Computed values

PBE gives Ag3Pt (Pm-3m) a mean Fermi speed of 8.454 10⁵ m/s.
PBE+D3(BJ) gives a neutral Te monovacancy (V_{Te}) (next to 3 Ga) in trigonal In₃GaTe₂Se₂ (P3m1) (32-atom cell, from the pure elements) a ΔE_f of 2.59 eV.
r2SCAN+D4 gives the hexagonal LaHg₂(112̄0) surface (P6/mmm) (5.0 Å film) an electronic density of states near the Fermi level (within about 0.2 eV) of 1.294 states/eV per atom.
PBEsol gives As on the Te site (As_{Te}) in a sheet of GaTe (1 in 18) (remark: doubtful: the moment doesn't fit the electron count, so bands are partly filled on this k-mesh) a net spin magnetic moment per cell of 0.500 μ_B and a maximum site-projected spin moment of 0.062 μ_B.
LDA predicts that the orthorhombic Pd₂SnGe(100) surface (Pmn2₁) (7.1 Å film) has a nearest-neighbor distance averaged over all atoms of 2.497 angstrom, a distance between the top and bottom atomic planes of the slab of 5.418 angstrom and a shortest interatomic distance of 2.413 angstrom.
r2SCAN+SOC predicts that Sb on the Nb site (Sb_{Nb}) in hexagonal NbWO₄ (P6̄m2) (1 in 4) has an electronic density of states near the Fermi level (within about 0.4 eV) of 0.257 states/eV per atom.
rVV10 gives a sheet of ZnCd3Se4 (I-42m) (1 layer) an EA of 4.29 eV.
PBE+D3(BJ) predicts that a neutral Te vacancy (next to 3 Bi and 3 Sb) in BiSbSeTe2 (P1) (30-atom cell) has a mean outward relaxation of the nearest neighbours around the defect of -0.176 angstrom and a max. displacement of host atoms of 0.463 angstrom.
PET-OMAD-S (machine-learned potential) gives the tetragonal NaAlGe(100) surface (P4/nmm) (10.4 Å film) a surface formation energy of 0.65 J m-2.
PBE predicts that Zn substituting for Al (site 3 of 4) in GaAl2N3 (P3m1) (1 in 16) (remark: doubtful: the moment doesn't fit the electron count, so bands are partly filled on this k-mesh) has a theoretical largest energy gap near the Fermi level of 2.893 eV and a theoretical energy of the lowest unoccupied state relative to the highest occupied state of 0.000 eV. In the lab, GaAl2N3 (alloy, P63mc) shows a band gap of 4.87 eV (film, optical transmittance and reflectance).
PBE gives Sn substituting for Si in alpha-cristobalite SiO2 (P43212) (1 in 8) (remark: doubtful: it includes the strain energy of another functional's geometry) a substitutional energy of 5.04 eV.
PBEsol gives a neutral Ga monovacancy (V_{Ga}) in monoclinic Na₂GaAlO₄ (Pc) (32-atom cell) a net spin magnetic moment per cell of 3 μ_B and a maximum site-projected spin moment of 0.545 μ_B.
PBEsol predicts that the rhombohedral Mg₂LaTaO₆(112̄0) surface (R3̄) (5.6 Å film) has an EA of 2.52 eV.
r2SCAN gives a (110) film of Li (about 11 Å thick, with Cd for the outermost Li) a workfunction of 3.86 eV.
AM05 predicts that rhombohedral Bi₃SbI₁₂ (R3) (remark: doubtful: it includes the strain energy of another functional's geometry) has an E_f of -0.75 eV atom⁻¹.
r2SCAN predicts that cubic MgZn₇O₈ (Fm3̄m) (remark: doubtful: it includes the strain energy of another functional's geometry) has a formation energy referenced to the Fm3̄m phases of ZnO and MgO of -0.892 meV atom⁻¹.
HSE06@PBE predicts that a sheet of 4H-SnS₂ (P6₃mc) (2 layers) has an EA of 5.04 eV. Experiment gives SnS2 (P-3m1) an electron affinity of 4.2 eV.
PBE predicts that tetragonal Ti₃CN₂ (I4/mmm) (remark: doubtful: it includes the strain energy of another functional's geometry) has an E_f of -1.53 eV atom⁻¹.
PBE+D3(BJ) gives the (11-20) surface of Ga2TeSe (R-3m) (4.0 Å film) a theoretical electronic band gap of 0.00 eV. Experimentally, GaTe0.5Se0.5 (alloy, monoclinic, C2/m) has a band gap of 1.8 eV (nanostructure, photoluminescence).
PBEsol gives orthorhombic TaTi₃Si₄ (Pmmm) an electronic density of states near the Fermi level (within about 0.4 eV) of 0.587 states/eV per atom.
PBEsol gives hexagonal W₂MoN₃ (P6̄m2) an electronic density of states near the Fermi level (within about 0.4 eV) of 0.518 states/eV per atom.
WC predicts that the (100) surface of Hg5S4Se (I-4m2) (8.4 Å film) has an EA of 4.60 eV.
LDA gives Zr12Co2AlInSb2 (P-6) (remark: doubtful: it includes the strain energy of another functional's geometry) a formation energy referenced to the P6̄2m phases of Zr₆CoAlSb and Zr₆CoInSb of 1.006 meV atom⁻¹.
PBEsol predicts that a neutral Ti vacancy (site 1 of 2) in Ti2Si3C5 (R3m) (40-atom cell, from the pure elements) has a ΔE_f of 7.34 eV.
HSE06@PBE gives the monoclinic InAlP₂(010) surface (Cm) (4.0 Å film) an EA of 3.40 eV.
PBE predicts that trigonal SnSi₂ (P3m1) has a theoretical energy of the lowest unoccupied state relative to the highest occupied state of 0.029 eV.
B3LYP gives La on the Hf site (La_{Hf}) in monoclinic HfTi₂VO₈ (P2) (1 in 4) (remark: doubtful) a theoretical largest energy gap near the Fermi level of 1.053 eV.
optB88-vdW gives Pt3S2Se4 (P-3m1) an electronic density of states near the Fermi level (within about 0.4 eV) of 0.211 states/eV per atom.
GFN1-xTB (tight binding) gives tetragonal CSi₃ (P4̄m2) an electronic density of states near the Fermi level (within about 0.4 eV) of 0.112 states/eV per atom.
AM05 gives cubic Co₃Cu (Pm3̄m) (remark: doubtful: it includes the strain energy of another functional's geometry) a ΔH_mix from the Fm3̄m end members Co and Cu of 131.6 meV atom⁻¹.
rev-vdW-DF2 predicts that a neutral Al-on-Ru antisite defect (Al_{Ru}) in tetragonal RuAl₂ (I4/mmm) (27-atom cell) has a theoretical energy of the lowest unoccupied state relative to the highest occupied state of 0.000 eV.
PBE+D3(BJ) predicts that orthorhombic Cs₂SiP₂ (Ibam) (remark: doubtful: it includes the strain energy of another functional's geometry) has an E_f of -0.50 eV atom⁻¹.